## HgAs2S4 (C2/m)
r2SCAN+rVV10 results
average QTAIM atomic volume of Hg: 23.4 Å3
average QTAIM atomic volume of As: 17.7 Å3
average QTAIM atomic volume of S: 24.7 Å3

## Hg3ZrSe2Cl6 (P-3m1)
r2SCAN+rVV10 results
average volume per atom: 29 Å³ per atom
observed: Hg3ZrSe2Cl6 (P21/c): volume 27.17 Å³/atom (diffraction)